DFT results

[PET-OMAD-S (machine-learned potential)] L21 TiAu2In: V/N = 18 A^3/atom; vs measured: volume = 17.38 Å³/atom (diffraction)
[PET-OMat-S (machine-learned potential)] Ta2NbC2 (C2/c): V/N = 13 A^3/atom
[r2SCAN+rVV10] tetragonal Mn3Ga, +2% uniaxial strain along [001]: magnetic moment per atom = 0.5 μ_B/atom; vs measured: unstrained Mn3Ga (D022, I4/mmm): saturation moment per atom = 0.26 μB
[DD-r2SCANH+SOC] Be2CdZnO4 (P3m1): theoretical lowest direct band-gap energy E_dir = 2.682 eV
[r2SCAN+SOC] InAl2 (I4/mmm): heat of formation = 0.1 eV atom⁻¹
[PBEsol+D3(BJ)] NaInTe2 (P-4m2): V/N = 36 A^3/atom; vs measured: NaInTe2 (I4/mcm): volume = 31.53 Å³/atom (diffraction)
[hybrid DFT (HSE06)] SrGa2Po4 (I422): theoretical band gap Eg = 0.3 eV
[AK13] MgAg2SiS4 (I-4): conduction-band effective mass = 0.40 m_e
[PET-OMat-S (machine-learned potential)] Ni2PdSn (P4/mmm): incompressibility = 158 GPa
[r2SCAN+D3(BJ)] Ca2In2S5 (P-3m1), +1.6% biaxial strain in the (0001) plane: theoretical band gap Eg = 1.0 eV
[PET-MAD-S 1.6 (machine-learned potential)] NaLaTe2 (R-3m): G_Hill = 16.89 GPa, E_VRH = 42.14 GPa, elastic constant C11 = 57.95 GPa, elastic constant C12 = 17.15 GPa, elastic constant C13 = 16.18 GPa, elastic constant C33 = 39.56 GPa
[DFT (r2SCAN)] Li2InGaSe4 (I-4), at 3 GPa: volume change = -6.769 %
[hybrid DFT (HSE06)] BaPbTi3O8 (Cm): mean Pb–neighbor distance (3 nearest neighbors) = 2.252 Å, mean Ba–neighbor distance (3 nearest neighbors) = 2.587 Å
[SOGGA] Nb3Ru4Al (Cmmm): V/N = 15 A^3/atom
[SOGGA] YPd2Sn (Fm-3m), at 2.5 GPa: V/N = 18 A^3/atom; vs measured: YPd2Sn (Fm-3m) at ambient pressure: volume = 18.81 Å³/atom (diffraction)
[r2SCAN+rVV10] SrNiAgGa (R3m): DOS within ~0.2 eV of EF = 0.521 states/eV per atom, average vF = 6.072 10⁵ m/s
[DFT (r2SCAN)] Cd3Zn5S5Se3 (P3m1), on the lattice of Mg3Zn5S5Se3: avg. NN distance rNN = 2.391 Å, avg. NN distance at the Cd site (4 neighbors) = 2.480 Å
[AM05] MgSn5 (P-62m): theoretical band gap Eg = 0.0 eV
[BEEF-vdW] AgCu2InS4 (I-42m), on the lattice of AgCu2GaS4: theoretical band gap Eg = 0.0 eV
[DFT-PBEsol] ScHf3N4 (Pm-3m): dimensionless electron–phonon coupling λel-ph = 0.524, mean free path le of conduction electrons at 300 K = 8.139 nm
[PET-OMat-S (machine-learned potential)] Sc5FeTe6 (P-31m): lowest optical-branch frequency at the BZ center (negative for an imaginary mode) = -63.06 1/cm
[DFT-PBEsol] Sr4N2HI (R-3m) (remark: without LO-TO splitting): highest phonon wavenumber at q = 0 (without LO–TO splitting) = 731 1/cm
[DFT (r2SCAN)] Au3Al (P-6m2): lattice parameter a = 3.040 Å, length of lattice vector c = 8.562 Å, calculated density = 14.97 g/cm³, avg. NN distance rNN = 2.691 Å
[HISS] SrMgS2O8 (R-3): conduction-band effective mass = 0.50 m_e
[DFT-PBEsol] Li3UO4 (I4/mmm): highest spin magnetic moment among all atomic sites = 0.782 μ_B
[DFT (r2SCAN)] MgSc2O4 (Fd-3m): V/N = 12 A^3/atom
[r2SCAN+D3(BJ)] NaNCO (Cmcm): calculated density = 1.950 g/cm³, avg. NN distance rNN = 1.514 Å, b = 10.67 Å
[hybrid DFT (HSE06)] TiHfAu (P-3m1): V/N = 18 A^3/atom
[Stillinger-Weber (force field)] Zn3SeTeS (Cc): G_Hill = 34.17 GPa, E_VRH = 89.91 GPa, ω_max(Γ) of the simulation cell = 430.3 1/cm, ΔE_mix vs. Cc Zn3SeTe2 and Cc Zn3SeS2 = 17.20 meV atom⁻¹, polycrystalline Poisson's ratio ν (Hill average) = 0.316, polycrystalline longitudinal sound velocity = 5.005 km s⁻¹
[DFT-PBEsol] W2VC2Si (Cm): calculated density = 11.51 g/cm³, avg. NN distance rNN = 2.174 Å, lattice parameter a = 7.918 Å, b = 2.893 Å, length of lattice vector c = 5.970 Å, β angle of the conventional unit cell = 96.48 °
[revM06] La2GeMoO8 (I-4): theoretical band gap Eg = 6.1 eV
[rVV10] ZnBiCl (Cmcm) (remark: without LO-TO splitting): highest phonon wavenumber at q = 0 (without LO–TO splitting) = 202 1/cm